DFT results

With r²SCAN+U fit to orders, Monte Carlo, we obtain for TlMo2F7 in Fm-3m, no. 225 (transition: Néel) an antiferromagnetic ordering temperature T_N by total-energy mapping of 244 K. Calculations on Rb2MnPdF6 in P4/mmm, no. 123 with r²SCAN+U fit to orders, Monte Carlo yield an antiferromagnetic ordering temperature T_N by total-energy mapping of 320 K. With r²SCAN+U fit to orders, Monte Carlo, we obtain for o-lithium manganese(III) oxide an antiferromagnetic ordering temperature T_N by total-energy mapping of 140 K. In experiments on it, the Néel temperature is 261.5 K (by neutron diffraction, on a powder). Calculations on CuFeVS4 in P-42c, no. 112 (transition: Néel) with r²SCAN fit to orders, Monte Carlo yield an antiferromagnetic ordering temperature T_N by total-energy mapping of 65 K.